zircon-type gadolinium orthovanadate, +1% biaxial strain in the (110) plane
functional: LAK
electron effective mass: 1.15 m₀

PbZnSSe [P4/mmm], at 2 GPa
functional: GGA-PBEsol
density of states N(E) averaged over approximately EF ± 0.2 eV: 0.213 states/eV per atom
⟨vF⟩: 7.473 10⁵ m/s

MnCoNi6 [P4/mmm]
functional: WC
net spin moment: 1.14 μB/atom

Mg3VO4 [Pm-3m]
functional: GGA-PBEsol
formation energy from the elements: -2.47 eV atom⁻¹

Pb3C2Ge [P3m1]
functional: LDA
density of states N(E) averaged over approximately EF ± 0.4 eV: 0.365 states/eV per atom

CuCd4As3 [P-6m2], at 1 GPa
functional: PET-OMat-S (machine-learned potential)
V/N: 22.4 Å3/atom

B2 cobalt monoaluminide [Pm-3m]
functional: GGA-PBEsol
remark: doubtful
max. atomic spin moment ms: 0.000 μ_B

ordered In0.5Ga1.5O3 [Cm], at 3 GPa
functional: LDA
electron effective mass: 0.21 m₀

ordered LiFeP0.5As0.5 [P4mm], +2% biaxial strain in the (110) plane
functional: MACE-MPA-0 (machine-learned potential)
strain energy: 4.819 meV/atom
average in-plane stress (tensile positive): 2.559 GPa

W2CrAlN2 [P4mm], -1% biaxial strain in the (001) plane
functional: GGA-PBEsol
a: 2.861 Å
unit-cell edge length c: 8.143 Å
crystallographic density Dx: 11.83 g cm⁻³
avg. NN distance rNN: 2.157 Å
minimum first-shell distance around W: 2.051 Å
maximum first-shell bond length around tungsten: 2.218 Å

barium zinc fluoride (BaZnF4) [R-3m]
functional: GGA-PBEsol
formation energy from the elements: -2.89 eV atom⁻¹

GaBPSb [R3m]
functional: PBEsol+D3(BJ)
hole eff. mass (directional harmonic avg.): 0.207 m₀

ordered Hf0.5Ti0.5O2 [P-4m2], at 20 GPa
functional: GGA-PBE
V/N: 9.7 Å3/atom

tungsten(IV) sulfide (WS2) [P42/mnm]
functional: LDA
V/N: 17.7 Å3/atom
measured: WS2 (R3m): volume 17.74 Å³/atom (diffraction)

ytterbium(II) selenide (YbSe) [Fm-3m], on the lattice of YbS
functional: GGA-PBE
electron effective mass: 0.29 m₀

ordered W0.5Mo0.5GeSi [C2/m], -0.75% biaxial strain in the (010) plane
functional: PET-OMAD-S (machine-learned potential)
strain energy: 2.120 meV/atom
average in-plane stress (tensile positive): -3.282 GPa

ordered Ge0.5Si0.5O2 [Cmmm]
functional: GGA-PBE
theoretical band gap: 3.12 eV

Ga2MoO6 [P42/mnm]
functional: WC
formation energy from the elements: -1.87 eV atom⁻¹

TiGe3Si2N8 [Pm]
functional: r²SCAN
V/N: 11.9 Å3/atom

ordered W0.75Mo0.25O3 [P4], +0.75% biaxial strain in the (001) plane
functional: HSE06@PBE
theoretical lowest direct bandgap: 1.823 eV

enargite (Cu3AsS4), +0.8% biaxial strain in the (001) plane
functional: PET-MAD-S 1.6 (machine-learned potential)
strain energy: 1.225 meV/atom
average in-plane stress (tensile positive): 1.296 GPa

copper dioxide (CuO2) [Cmcm], at 20 GPa
functional: rev-vdW-DF2
theoretical band gap: 0.00 eV

Ga2BN3 [R3]
functional: r²SCAN+D3(BJ)
remark: doubtful: it includes the strain energy of another functional's geometry
formation energy from the elements: -0.59 eV atom⁻¹

CdSnO3 [R32]
functional: HSE06@PBE
theoretical band gap: 1.84 eV
measured: CdSnO3 (Pnma): band gap 3.0 eV (powder)